formula  space group  case  theory  remark  cell volume per atom [A^3/atom]  experimental value
Mn<sub>3</sub>OF<sub>5</sub>  P-1, No. 2  biaxial ε<sub>∥</sub> = +3%, (001) plane  PBEsol  not the ground state  12.5  -
CuIn<sub>5</sub>Se<sub>8</sub>  F-43m, No. 216  -  optB88-vdW  -  26.8  -
LiLaSb2O7  I-4m2  -3% biaxial strain in the (001) plane  LDA  -  13.0  -
BiPd  P6<sub>3</sub>/mmc, No. 194  -  r²SCAN  -  22.7  volume = 22.04 Å³/atom (diffraction)
L12 VPt<sub>3</sub>  -  -  AM05  -  14.4  volume = 14.59 Å³/atom (diffraction)
ordered Hf<sub>0.75</sub>Zr<sub>0.25</sub>O<sub>2</sub>  Cmmm, No. 65  P = 2.5 GPa  PBE  -  10.8  -
Hf3WSi8  Amm2  -  PBEsol  -  15.4  -
rutile MoO<sub>2</sub>  P4<sub>2</sub>/mnm, No. 136  -  CHGNet 0.3.0 (machine-learned potential)  -  12.2  volume = 11.02 Å³/atom (diffraction)
Na<sub>5</sub>NiSO<sub>2</sub>  P4/mmm, No. 123  -  CHGNet 0.3.0 (machine-learned potential)  -  18.9  volume = 18.99 Å³/atom (diffraction)
ZrHf2TiSi4  Pmm2  -  PBEsol  -  16.6  -
rocksalt TiC  Fm-3m, No. 225  -  MEAM (force field)  -  10.8  volume = 10.13 Å³/atom (diffraction)
MgSnN<sub>2</sub>  P3m1, No. 156  -  PBEsol  -  14.1  -
Mg<sub>3</sub>SeTe<sub>2</sub>  P3m1, No. 156  -  LDA  -  30.6  -
K<sub>2</sub>SrNiN<sub>6</sub>O<sub>12</sub>  Fm-3, No. 202  P = 3 GPa  MACE-MPA-0 (machine-learned potential)  -  13.0  K2SrNiN6O12 (Fm-3) at ambient pressure: volume = 13.18 Å³/atom (diffraction)
TaHf<sub>4</sub>C<sub>2</sub>N<sub>3</sub>  R-3m, No. 166  biaxial ε<sub>∥</sub> = +0.8%, (0001) plane  PBEsol  -  11.5  -
Ag  Fm-3m, No. 225  under uniaxial strain of +1.2% in the [110] direction  SCC-DFTB (tight binding)  -  19.3  unstrained Ag (Fm-3m): volume = 17.05 Å³/atom (293 K, diffraction)
RbW<sub>2</sub>O<sub>6</sub>  Fm-3m, No. 225  -  PBEsol  -  13.1  -
SrPbTi2O6  I-42m  at 16 GPa  PBEsol  -  11.1  -
Fe<sub>3</sub>CoNi<sub>2</sub>  Pmmm, No. 47  P = 5 GPa  PBE  -  11.1  -
LiTaF<sub>3</sub>  P6<sub>3</sub>/mmc, No. 194  under uniaxial strain of -1.6% in the [1-100] direction  PBEsol  -  17.1  -
Ti2SiGe  C2/m  +2.4% biaxial strain in the (001) plane  RPBE  -  16.3  -
NbWS<sub>4</sub>  P-6m2, No. 187  -  PBE+D3(BJ)  -  18.0  -
ErSmMn<sub>3</sub>Co<sub>14</sub>  R3m, No. 160  -  PBE  -  13.1  -
Sr2HfTiO6  I4/m  -  PBEsol  -  12.6  -